Ni5Sn (Cmmm) by PET-OMat-S (machine-learned potential) => Voigt–Reuss–Hill shear modulus 64.74 GPa, aggregate Young's modulus Y (VRH) 173.0 GPa, Poisson's ratio (Voigt–Reuss–Hill average) 0.336, longitudinal sound velocity vl (polycrystalline) 5.287 km s⁻¹, polycrystalline shear wave velocity 2.628 km s⁻¹, θD from the mean sound velocity 381.7 K
Li₂RbH₃ (I4/mmm) by DFT (PBEsol) => mean atomic volume 12.8 A^3/atom
SnRe₃Ge₂ (P6/mmm) by optB86b-vdW => mean atomic volume 18.3 A^3/atom
CdZnTe2 (P3m1) by DFT (r2SCAN) => lowest zone-center optical phonon frequency (negative if imaginary) 20.44 cm-1, lattice thermal conductivity at 300 K, averaged over x, y and z 4.054 W/mK, 300 K lattice thermal conductivity (LTC) transverse to the c axis 4.426 W/mK, Tr(κL)/3 at 300 K with zero isotopic mass variance 4.137 W/mK [measured: Cd0.5Zn0.5Te (alloy, F-43m): thermal conductivity 2.473 W/(m K) (295 K, photopyroelectric diffusivity and effusivity)]
AlWO₄ (Cmmm), (001) in-plane biaxial strain of -2% by r2SCAN-L => average DOS within approximately ±0.2 eV of the Fermi level 0.161 states/eV per atom, elastic strain energy 13.85 meV/atom, mean in-plane normal stress in the tension-positive convention -10.71 GPa
In₃Ir₂TiZr₂ (Amm2) by DFT (r2SCAN) => a 3.190 angstrom, b 12.99 angstrom, lattice constant c 7.462 angstrom, ρ 10.30 g/cc, mean nearest-neighbour distance 2.784 angstrom
15R-ZnS, (0001) in-plane biaxial strain of +4.5% by PET-MAD-S 1.6 (machine-learned potential) => mean atomic volume 20.9 A^3/atom [measured: unstrained ZnS (15-layer polytype, R3m): volume 19.85 Å³/atom (diffraction)]
CrCu₂S₄ (P-42m) by rVV10 => mean atomic volume 20.5 A^3/atom
In₂Au₂ZrScMg₂ (P-4m2) by PET-OMat-S (machine-learned potential) => lowest zone-center optical phonon frequency (negative if imaginary) 24.94 cm-1
wurtzite CdS (P6₃mc), under uniaxial strain of -1% in the [0001] direction by AM05 => lowest zone-center optical phonon frequency (negative if imaginary) 45.83 cm-1
Al₄NPSb₂ (Pm) by hybrid DFT (HSE06) => theoretical band gap 0.00 eV
Ga₂FeSi (P6₃/mmc) by PET-OMat-S (machine-learned potential) (remark: without LO-TO splitting) => highest phonon wavenumber at q = 0 (without LO–TO splitting) 365 cm-1
Y₂S₂Te (P-3m1) by r2SCAN-L => mean atomic volume 26.3 A^3/atom
RuTaAs (F-43m), lattice parameters set to VRuAs values by vdW-DF-cx => theoretical minimum direct band gap 1.963 eV
VLi₃Te₄ (P-43m) by HISS => mean atomic volume 36.5 A^3/atom
VTiZr₂N₄ (P3m1) by PET-OMat-S (machine-learned potential) (remark: without LO-TO splitting) => highest phonon wavenumber at q = 0 (without LO–TO splitting) 672 cm-1
InScLa₂O₆ (R-3) by DFT (PBEsol) (remark: without LO-TO splitting) => highest phonon wavenumber at q = 0 (without LO–TO splitting) 663 cm-1
GaTiB (P-6m2), (0001) in-plane biaxial strain of +0.5% by DFT-LDA => lowest zone-center optical phonon frequency (negative if imaginary) 123.0 cm-1
Ca2RhPdGa (Imm2) by DFT (PBEsol) => average DOS within approximately ±0.2 eV of the Fermi level 0.432 states/eV per atom, Voigt–Reuss–Hill shear modulus 32.59 GPa, aggregate Young's modulus Y (VRH) 85.64 GPa, Poisson's ratio (Voigt–Reuss–Hill average) 0.314, longitudinal sound velocity vl (polycrystalline) 4.533 km s⁻¹, polycrystalline shear wave velocity 2.360 km s⁻¹
TaPt (R-3m) by rMS-RPBEl => formation energy from the elements -0.38 eV per atom
Ta (Im-3m) by hybrid DFT (HSE06) => average DOS within approximately ±0.2 eV of the Fermi level 1.065 states/eV per atom, Fermi velocity averaged over the Fermi surface 7.108 10⁵ m/s
ilmenite-type MnNaCl₃, (11-20) in-plane biaxial strain of -1.5% by r2SCAN+rVV10 => largest local spin magnetic moment μ_spin 4.575 Bohr magnetons
TaNa₂RbSe₄ (I-42m) by DFT (r2SCAN) => lowest zone-center optical phonon frequency (negative if imaginary) 44.66 cm-1, ε∞ (isotropic average) 3.955, long-wavelength refractive index n∞ averaged over polarisation directions 1.989, birefringence Δn (ne − no) 0.014
V3Co (Pm-3n) by hybrid DFT (HSE06) => average DOS within approximately ±0.2 eV of the Fermi level 0.341 states/eV per atom